Calculated properties

wurtzite zinc telluride (No. 186), -0.5% isotropic strain within the (0001) plane; DFT (PBE); average volume per atom: 29.3 A^3/atom; vs expt.: unstrained ZnTe (P63mc): volume 27.59 Å³/atom (diffraction)
ordered HfSe0.25S0.75Te, two-dimensional structure, under an in-plane biaxial strain of +1%; DFT (PBE); calculated bandgap energy: 0.00 eV
ordered BeZn0.5Cd0.5O2 (No. 6); DFT (PBEsol); average volume per atom: 9.8 A^3/atom
1T-RhTe2 (P-3m1), +2.4% biaxial strain in the (0001) plane; PET-MAD-S 1.6 (machine-learned potential); average volume per atom: 25.2 A^3/atom; vs expt.: unstrained RhTe2 (Pa-3): volume 22.27 Å³/atom (diffraction)
GaBSb2 (No. 160); DFT-LDA; average volume per atom: 22.5 A^3/atom
CuAlTe2 (P3m1), -0.5% biaxial strain in the (0001) plane; DFT (PBEsol); out-of-plane strain normal to (0001): 0.292 %
PbI2 (lead diiodide), two-dimensional structure, under an in-plane biaxial strain of +2%; TPSS; ionisation energy: 6.59 eV
ordered TiW0.5Mo0.5C2 (No. 12), (001) biaxial strain, ε∥ = +3%, ε⊥ = 0; PET-MAD-S 1.6 (machine-learned potential); energy relative to the unstrained structure: 34.10 meV/atom; average in-plane stress (σxx + σyy)/2 (tensile > 0): 16.59 GPa
In3Sn (No. 65), +1.5% isotropic strain within the (010) plane; DFT (PBE); lattice parameter a: 7.322 Å; lattice parameter b: 8.939 Å; lattice constant c: 3.430 Å; density: 6.852 g/cc; avg. NN distance rNN: 3.359 Å; shortest In nearest-neighbour distance: 3.359 Å
ScCu2InO4 (No. 12); r2SCAN+D3(BJ); calculated bandgap energy: 1.50 eV
Sr2MnReO6 (No. 225); vdW-DF-C09 (remark: doubtful: it includes the strain energy of another functional's geometry); E_f: -2.52 eV/atom
TaN (tantalum mononitride) (No. 189), -1.5% isotropic strain within the (0001) plane; AM05; average volume per atom: 10.9 A^3/atom; vs expt.: unstrained TaN (P-62m): volume 11.34 Å³/atom (diffraction)